* Mn3Fe3O8 [R-3m], transition: Curie: r2SCAN linear response, mean field mean-field Curie temperature from linear-response theory 1053 K
* Rb₂NiF₄ [I4/mmm]: r2SCAN+rVV10 density 4.54 g/cm^3, formation energy with respect to competing phases -11 meV/atom, cohesion energy 4.20 eV atom⁻¹
* KVO₃ [Pbcm]: r2SCAN+U volume per atom 16 Å^3/atom [experimental value: volume = 15.87 Å³/atom (diffraction)]
* Mg2Ge3O6(OH)4 [P1]: PBEsol, fully quasi-harmonic fully quasi-harmonic average linear thermal expansivity at 300 K using the PBEsol functional 8.9 10⁻⁶/K
* YO(OH) [P-421m]: DFT (PBE) net spin moment 0.0 μ_B/atom
* K2CaSnO4 [P2/m], gap: HSE06, wavelength: 589, thickness: 500: r2SCAN with independent particles and HSE06's gap, at 589 nm refractive index n at 589 nm (below the direct band gap) 1.83, birefringence Δn at 589 nm for a photon energy below the direct gap 0.060
* CsTl4F5 [C2/m]: DFT (r2SCAN) density 7.62 g/cm^3, cohesion energy 3.37 eV atom⁻¹
* ordered Hf₀.₅Zr₀.₅Cl₄ [Pma2]: DFT (PBE) volume per atom 41 Å^3/atom
* T2-W₅SiB₂: DFT (PBE) shear elastic modulus 147 GPa, modulus of elasticity 381 GPa
* As₂O₃ [P1]: r2SCAN+D4 E_f -1.3 eV atom⁻¹ [experimental value: As2O3 (phase not stated): formation enthalpy = -657 kJ/mol (298 K)]
* Li₂ZnGeSe₄ [Pc]: HSEsol net spin moment 0.0 μ_B/atom
* Na₆Ga₅As₅O₃ [R3m]: DFT (r2SCAN) volume per atom 19 Å^3/atom
* ordered Sr₀.₅Ca₀.₅Br₂ [P2/c]: optB86b-vdW density 3.60 g/cm^3, formation energy with respect to competing phases 30 meV/atom
* ζ-V₂O₅ [C2/m]: r2SCAN+U volume per atom 12 Å^3/atom [experimental value: V2O5 (Pmmn): volume = 12.80 Å³/atom (292 K, diffraction)]
* Th3Ti2N6 [I4/mmm]: DFT (r2SCAN) E_f -1.8 eV atom⁻¹
* Li₂NiOsO₆ [R3]: r2SCAN+rVV10 largest site-resolved magnetic moment 1.42 Bohr magnetons, magnetic polarization J 0.00 T, energy change from FM to the most stable non-FM ordering -56 meV per magnetic atom
* Mn2BC2 [I4/mmm]: DFT (r2SCAN) calculated E_gap 0.0 eV
* La₃Au₃Bi₄ [I-43d]: r2SCAN+rVV10 E_f -0.9 eV atom⁻¹
* Sr₄Pt₃Si₅ [P-6m2]: DFT (r2SCAN) density 6.43 g/cm^3, formation energy with respect to competing phases 50 meV/atom, cohesion energy 4.87 eV atom⁻¹, N(E_F) 0.42 per eV per atom
* PtI2 [R-3]: r2SCAN+rVV10 density 6.69 g/cm^3, cohesion energy 3.09 eV atom⁻¹ [experimental value: PtI2 (P21/c): density = 7.65 g/cm³; PtI2 (phase not stated): cohesive energy = 2.87 eV per atom (heats of formation)]
* ZrPtGe [F-43m]: hybrid DFT (HSE06) calculated smallest direct band-gap energy E_g,dir 2.46 eV
* NiVF₄ [Cmmm]: LDA+U spin-spiral rotation angle per unit length (generalized Bloch theorem) 0 ° per nm
* Ni₂Mn₃F₁₀ [C2/m]: r2SCAN+U density 4.28 g/cm^3, formation energy with respect to competing phases 4 meV/atom
* ordered Sc₂I₁.₅Cl₁.₅ [Cm]: r2SCAN+rVV10 volume per atom 29 Å^3/atom
* K₂TcF₆ [P-3m1]: r2SCAN+rVV10 largest site-resolved magnetic moment 1.72 Bohr magnetons, magnetic polarization J 0.00 T, energy change from FM to the most stable non-FM ordering -2 meV per magnetic atom
* ilmenite-type MgTiO₃: hybrid DFT (HSE06) calculated smallest direct band-gap energy E_g,dir 5.34 eV [experimental value: band gap = 3.7 eV (geikielite)]
* NaTe [P6₃/mmc], NSP calculation: hybrid DFT (HSE06) density 3.86 g/cm^3
* LiZnGe [P-6m2]: DFT (r2SCAN) density 4.99 g/cm^3, formation energy with respect to competing phases -8 meV/atom, cohesion energy 2.58 eV atom⁻¹, N(E_F) 0.15 per eV per atom
* Rb₂Pb₂O₃ [I2₁3]: GW (G0W0@HSE06) calculated E_gap 3.4 eV
* Mg₂TiO₃(TeO₃) [P-3], compare: mixture: RPBE against the same mixture energy above the competing-phase mixture (RPBE) 6 meV/atom
* ZrW₂O₆ [P4₂/mnm]: DFT (r2SCAN) density 8.75 g/cm^3, formation energy with respect to competing phases 185 meV/atom, cohesion energy 6.76 eV atom⁻¹, N(E_F) 0.29 per eV per atom
* Rh₁₃Cu₂ [I4/mmm]: DFT (r2SCAN) net spin moment 0.0 μ_B/atom